DFT results

| crystal | space group | experimental value | theory | remark | cell volume per atom [Å3/atom] |
|---|---|---|---|---|---|
| GaInTe<sub>3</sub> | Cmc2<sub>1</sub>, #36 | - | BEEF-vdW | - | 35.3 |
| Si8P7N | Cm | - | vdW-DF2 | - | 20.9 |
| CrF<sub>6</sub>Na | Fm-3m, #225 | - | r²SCAN | - | 16.4 |
| AcILa<sub>2</sub>O<sub>4</sub> | P4/mmm, #123 | - | SevenNet-l3i5 (machine-learned potential) | - | 21.8 |
| GaPSbSr<sub>2</sub> | P2<sub>1</sub>/m, #11 | - | GGA-PBEsol | - | 29.1 |
| TiTa5Ge3 | R3 | - | PET-OMat-S (machine-learned potential) | - | 18.2 |
| SrNb2O6 | Pbam | SrNb2O6 (P21/c): volume = 13.18 Å³/atom (diffraction) | GGA-PBEsol | - | 13.2 |
| potassium cuprate(III) | Cmcm, #63 | volume = 17.39 Å³/atom (diffraction) | GGA-PBEsol | - | 17.3 |
| Al<sub>3</sub>Co<sub>2</sub> | R-3m, #166 | - | MACE-MPA-0 (machine-learned potential) | - | 13.0 |
| Ir<sub>2</sub>Ti | Fd-3m, #227 | - | MACE-MPA-0 (machine-learned potential) | - | 16.0 |
| FeRh<sub>4</sub> | I4/mmm, #139 | - | r²SCAN | not the ground state | 13.5 |
| AgCs<sub>2</sub>F<sub>6</sub>Sc | Fm-3m, #225 | - | r²SCAN+rVV10 | - | 17.7 |